| crystal | space group | case | theory | remark | result | expt. |
|---|---|---|---|---|---|---|
| GeHfO8Si2 | I-4m2 | - | MACE-MPA-0 (machine-learned potential) | - | lowest optical phonon at the zone centre (negative if imaginary) -109.4 cm⁻¹ | - |
| Ga2SeS | P-6m2 | -0.5% biaxial strain in the (0001) plane | PBE+D3(BJ) | - | strain normal to the (0001) plane 0.289 % | - |
| AlB2GaN4 | Pmm2 | - | PBE+D3(BJ) | - | mean electron effective mass 0.46 m_e | - |
| AlBSb2 | Pmma | - | r²SCAN+rVV10 | doubtful: it includes the strain energy of another functional's geometry | formation energy 0.70 eV/atom | - |
| Cu2Pt | P-3m1 | - | LAK | doubtful: it includes the strain energy of another functional's geometry | formation energy -0.10 eV/atom | - |
| Fe2IrNi | P4/mmm | - | DFT-PBE | - | calculated band gap 0.00 eV | - |
| CaO4Zn3 | I-42m | +0.5% uniaxial strain along [100] | DFT-PBEsol | - | hole mass (harmonic mean over directions) 1.050 m_e; energy relative to the unstrained cell 0.040 meV/atom; uniaxial stress, positive in tension 0.236 GPa | - |
| rock-salt NZr | - | - | DFT-PBE | - | volume 12.2 Å³/atom | volume = 11.99 Å³/atom (diffraction) |
| AuPt | P-6m2 | - | DFT-PBE | - | bulk modulus 189 GPa | - |
| LuTaS2Se2 | - | sheet | DFT-r2SCAN | doubtful | electron affinity 5.86 eV | - |
| ordered InAs0.5Sb0.5 | P-4m2 | - | PBE+D4 | - | volume 32.0 Å³/atom | - |
| S2Zr | P21/c | +1.6% biaxial strain in the (010) plane | DFT-PBEsol | - | mean electron effective mass 0.55 m_e | - |